Computed values

ferroelectric LiTaO3 [R3c]
functional: r²SCAN+D3(BJ)-ATM
volume: 10.4 Å^3/atom
experimental value: volume 10.57 Å³/atom (293 K, diffraction)

ordered In0.75Ga0.25As0.5Sb0.5 [Cm, #8]
functional: r2SCAN
volume: 30.2 Å^3/atom

GeSc2Te2S2 [I-4m2]
functional: MACE-MPA-0 (machine-learned potential)
volume: 25.1 Å^3/atom

4H hexagonal metallic silver
functional: SCC-DFTB (tight binding)
volume: 19.3 Å^3/atom
experimental value: volume 18.04 Å³/atom (diffraction)

W2MoGeSi5 [Cm]
functional: PET-OMAD-S (machine-learned potential)
volume: 13.6 Å^3/atom

ordered Hf0.5Zr0.5N [P4/mmm, #123]
functional: PBE
volume: 11.8 Å^3/atom

NbTaO5 [Pmn21, #31]
functional: CHGNet 0.3.0 (machine-learned potential)
volume: 14.4 Å^3/atom

chalcopyrite SnMgAs2
functional: PBE
volume: 28.6 Å^3/atom

ordered ZnSe0.4Te0.6 [R3m, #160]
functional: Stillinger-Weber (force field)
volume: 26.1 Å^3/atom

NaSrAs [P-62m]
functional: MACE-MPA-0 (machine-learned potential)
volume: 27.4 Å^3/atom
experimental value: volume 27.04 Å³/atom (diffraction)

ordered Zn0.75Cd0.25S0.5Se0.5 [Pm, #6]
functional: PBE
volume: 23.3 Å^3/atom

MgNaSb [Cmc21, #36]
functional: PBEsol
volume: 31.7 Å^3/atom
experimental value: MgNaSb (P4/nmm): volume 27.57 Å³/atom (diffraction)